Computed values

formula & symmetry & case & theory & remark & result & experiment \\
\hline
HgCd$_2$Se$_3$ & Imm2 & substitutional Li on the Hg site, 1/5 substitution & DFT-PBEsol & doubtful: it relaxed to a cell whose proportions differ from the given one's by over 8% & calculated largest gap near E$_F$ 0.304 eV; calculated gap between the highest occupied and lowest unoccupied levels 0.000 eV & - \\
TlCoB2O6 & R-3 & Rh substituting for Co, 1 in 4 & DFT-PBEsol & - & calculated largest gap near E$_F$ 0.997 eV; calculated gap between the highest occupied and lowest unoccupied levels 0.997 eV & - \\
chalcopyrite-type CuPN$_2$ & - & substitutional In on the Cu site, 1/8 substitution & r2SCANh & - & calculated largest gap near E$_F$ 1.256 eV; calculated gap between the highest occupied and lowest unoccupied levels 0.681 eV & - \\
Zn$_2$CdMgO$_4$ & P2/m & - & DFT-HSE06 & - & calculated largest gap near E$_F$ 2.268 eV; calculated gap between the highest occupied and lowest unoccupied levels 2.268 eV & - \\
AlScLu$_2$O$_6$ & C2/m & neutral Al antisite on the Sc site, supercell of 40 atoms & DFT-HSE06 & - & calculated largest gap near E$_F$ 5.605 eV; calculated gap between the highest occupied and lowest unoccupied levels 5.605 eV & - \\
TiCdO$_3$ & Pmc2$_1$ & substitutional In on the Ti site, 1/8 substitution & DFT-HSE06 & - & calculated largest gap near E$_F$ 3.574 eV; calculated gap between the highest occupied and lowest unoccupied levels 0.277 eV; total magnetic moment per cell 1 μB; max. atomic spin moment m$_s$ 0.402 μB & undoped TiCdO3 (Pnma): band gap 2.8 eV (powder, diffuse reflectance) \\
Sr$_3$SeTe$_2$ & P$\bar{3}$m1 & neutral Se self-interstitial, supercell of 24 atoms & DFT-HSE06 & - & calculated largest gap near E$_F$ 2.553 eV; calculated gap between the highest occupied and lowest unoccupied levels 2.553 eV & - \\
W$_2$S$_3$Te & P3m1 & - & HSE06+D3(BJ) & - & calculated largest gap near E$_F$ 0.231 eV; calculated gap between the highest occupied and lowest unoccupied levels 0.231 eV & - \\